Simulation summary

- 1T-tungsten disulfide: rev-vdW-DF2 volume 17.9 Å3/atom [experiment: WS2 (R3m): volume 17.74 Å³/atom (diffraction)]
- AlRhRuTi (F-43m), (110) in-plane biaxial strain of -1.2%: MS0 volume 13.6 Å3/atom
- Nb4MoSi3C8 (P3m1), -1.6% biaxial strain in the (0001) plane: PET-OMAD-S (machine-learned potential) volume 12.2 Å3/atom
- CdLiYb (P-6m2), under uniaxial strain of -4.5% in the [11-20] direction: DFT-PBEsol volume 23.7 Å3/atom
- AgLaO4Ti (P4/nmm), at p = 3 GPa: DFT-r2SCAN volume 13.1 Å3/atom [experiment: AgLaO4Ti (P4/nmm) at ambient pressure: volume 13.31 Å³/atom (diffraction)]
- Co2Pt (C2/m), parallel magnetic moments: DFT-PBEsol volume 12.3 Å3/atom
- C14H14N4O4 (P-1), at p = 0.5 GPa: r²SCAN+D3(BJ) volume 8.8 Å3/atom [experiment: C14H14N4O4 (P-1) at ambient pressure: volume 9.93 Å³/atom (298 K, diffraction)]
- Fe3Co2Al3 (R3m), at 12 GPa: MACE-MPA-0 (machine-learned potential) volume 11.1 Å3/atom
- NaLiRu2Se6 (C2): DFT-r2SCAN volume 21.3 Å3/atom
- In5La4Te13 (Pbam): SevenNet-0 (machine-learned potential) volume 34.3 Å3/atom
- IrNi3Si2 (P-6m2): PET-OMat-S (machine-learned potential) volume 12.0 Å3/atom
- Al5AsN3P (C222_1): DFT-HSE06 volume 14.0 Å3/atom
- CsPbInCl6 (P312): DFT-r2SCAN volume 37.1 Å3/atom
- CsCuF6 (R-3), (10-10) in-plane biaxial strain of +1.5%: DFT-PBEsol volume 16.4 Å3/atom
- O8W3Zr (Cm): MACE-MPA-0 (machine-learned potential) (remark: doubtful: it relaxed to a cell whose proportions differ from the given one's by over 8%) volume 14.8 Å3/atom
- hexagonal tungsten carbide (P-6m2): HISS volume 10.2 Å3/atom [experiment: volume 10.38 Å³/atom (300 K, diffraction)]